When Ga2Al2Sb3As [#8] is calculated with HSE06@PBE, the calculated VBM–CBM gap is 0.79 eV.
We ran PET-MAD-S 1.6+D3(BJ) (machine-learned potential) on O3-NaScO2 (+2.4% [0001] uniaxial strain) (remark: without LO-TO splitting) and found that its highest-frequency Γ mode without LO–TO splitting is 532 cm⁻¹.
We ran PBEsol on AlInGa2O6 [#164] (under biaxial strain of -0.75% in the (10-10) plane) (remark: doubtful: it includes the strain energy of another functional's geometry) and found that its elastic strain energy is -0.786 meV/atom.
We ran mBJ on WMoO6 [P4cc] (-1.5% biaxial strain in the (001) plane) (remark: doubtful) and found that its CBM effective mass is 0.40 m_e.
We ran PBEsol on beta-pyrochlore RbOs2O6 (under biaxial strain of -1.5% in the (001) plane) and found that its electronic DOS in a window of about ±0.4 eV centered on the Fermi energy is 0.601 states/eV per atom, its elastic strain energy is 5.491 meV/atom and its average of the two in-plane principal stresses (tension taken as positive) is -3.837 GPa.
We ran PBEsol on Ag (metallic silver) and found that its lattice parameter a is 4.055 Å, its mass per unit volume is 10.74 g/cm3 and its average nearest-neighbor distance is 2.867 Å. Measurements on it find a = 4.09 Å (fcc) and a density of 10.5 g/cm³ (cubic close-packed).
We ran PBEsol on BaAg2Ga [#166] (under biaxial strain of +0.5% in the (0001) plane) and found that its ε_zz (z normal to the (0001) plane) is -0.339 %.
When SnGe2SiO8 [#12] is calculated with HSE06@PBE, the calculated E_g (direct) is 3.827 eV.
When Pd2Se3S [#4] (under biaxial strain of -1.5% in the (001) plane) is calculated with optB88-vdW (remark: doubtful), the electronic DOS in a window of about ±0.4 eV centered on the Fermi energy is 0.182 states/eV per atom.
We ran TPSS on PbZn2 [#194] (remark: doubtful: it includes the strain energy of another functional's geometry) and found that its enthalpy of formation is 0.09 eV/atom.
When NbZrO4 [#115] (under biaxial strain of +1.5% in the (100) plane) is calculated with PBE, the electronic DOS in a window of about ±0.2 eV centered on the Fermi energy is 0.656 states/eV per atom, the elastic strain energy is 3.546 meV/atom and the average of the two in-plane principal stresses (tension taken as positive) is 3.533 GPa.
We ran PBE on ScB2N3 [#36] and found that its calculated E_g (direct) is 0.912 eV.
We ran PET-OMat-S (machine-learned potential) on ZrSi5N8 [I-4] and found that its lowest optical-branch frequency at the BZ center (negative for an imaginary mode) is 89.24 cm⁻¹.
We ran PET-MAD-S 1.6 (machine-learned potential) on Zn2SSe [#156] and found that its mean atomic volume is 21.1 A^3/atom.
We ran PBE on Hf2SnSiO8 [#119] (uniaxial strain ∥ [110]: +2.4%, transverse dimensions constant) and found that its average nearest-neighbor distance is 1.865 Å, its shortest bond length from Si to its first coordination sphere is 1.665 Å and its longest Si–neighbour distance in the first coordination sphere is 1.665 Å.
We ran AM05 on Rb2SnCl6 [Fm-3m] and found that its calculated E_g (direct) is 2.351 eV. When it is measured, the optical gap is 4.42 eV (powder, diffuse reflectance).